When BaCaSnBiO<sub>6</sub> (space group F-43m) (pressurized to 6 GPa) is calculated with DFT-PBEsol, the density of states within about 0.2 eV of the Fermi energy is 0.104 states/eV per atom.
We ran DFT-PBEsol on ZrMnPd<sub>6</sub> intermetallic (space group P4/mmm) and found that its density of states within about 0.2 eV of the Fermi energy is 0.582 states/eV per atom, its DOS spin polarization near E<sub>F</sub> is 3.60 %, its Voigt–Reuss–Hill shear modulus is 72.53 GPa, its Young's modulus (Voigt–Reuss–Hill average) is 192.6 GPa, its elastic stiffness coefficient c<sub>11</sub> is 306.9 GPa and its elastic stiffness coefficient c<sub>12</sub> is 92.18 GPa.
We ran DFT-r2SCAN on Ge<sub>7</sub>C (space group Pmm2) and found that its density of states within about 0.2 eV of the Fermi energy is 0.049 states/eV per atom.
We ran DFT-r2SCAN on the magnesium cobalt oxide MgCo<sub>2</sub>O<sub>3</sub> (space group Cmmm) and found that its density of states within about 0.2 eV of the Fermi energy is 0.635 states/eV per atom, its DOS spin polarization near E<sub>F</sub> is -74.11 % and its largest local magnetic moment (spin contribution) is 2.187 Bohr magnetons.
When the magnesium rhodium cobalt carbide MgRhCo<sub>2</sub>C (space group P4/mmm) is calculated with DFT-PBEsol, the density of states within about 0.2 eV of the Fermi energy is 0.669 states/eV per atom, the DOS spin polarization near E<sub>F</sub> is -56.27 %, the Voigt–Reuss–Hill shear modulus is 117.2 GPa, the Young's modulus (Voigt–Reuss–Hill average) is 298.2 GPa, the elastic stiffness coefficient c<sub>11</sub> is 407.2 GPa and the elastic stiffness coefficient c<sub>12</sub> is 124.4 GPa.
When Ti3Cu4 (space group I4/mmm) (-2.4% biaxial strain in the (001) plane) is calculated with PBEsol+SOC, the density of states within about 0.2 eV of the Fermi energy is 0.527 states/eV per atom, the largest local magnetic moment (spin contribution) is 0.308 Bohr magnetons and the maximum on-site orbital magnetic moment (absolute value) is 0.003 Bohr magnetons. Experimentally, unstrained Ti3Cu4 (I4/mmm) has an ordered moment of 0.17 μB (single crystal, for Ti, 5 K, single-crystal neutron diffraction).
When AlCu<sub>5</sub> intermetallic (space group P2/m) (constrained to the NiCu<sub>5</sub> lattice) is calculated with TM, the density of states within about 0.2 eV of the Fermi energy is 0.299 states/eV per atom.
When Ca<sub>3</sub>LaPd<sub>4</sub> intermetallic (space group P4/mmm) is calculated with DFT-HSE06, the density of states within about 0.2 eV of the Fermi energy is 0.303 states/eV per atom.
We ran DFT (LDA) on the gold copper antimonide AuCuSb (space group F-43m) and found that its density of states within about 0.2 eV of the Fermi energy is 0.321 states/eV per atom and its average electron speed at the Fermi level is 9.757 10⁵ m/s.
We ran DFT-PBEsol on Ti2AuAl (space group I4/mmm) and found that its density of states within about 0.2 eV of the Fermi energy is 1.261 states/eV per atom and its average electron speed at the Fermi level is 3.058 10⁵ m/s.
When W<sub>3</sub>Au intermetallic (space group Pm-3n) (uniaxial [111] strain of +0.8%) is calculated with rev-vdW-DF2 (remark: doubtful), the density of states within about 0.2 eV of the Fermi energy is 0.638 states/eV per atom.
We ran SCAN on the hafnium tantalum vanadium carbide HfTaV<sub>2</sub>C<sub>4</sub> (space group C2/m) and found that its density of states within about 0.2 eV of the Fermi energy is 0.428 states/eV per atom.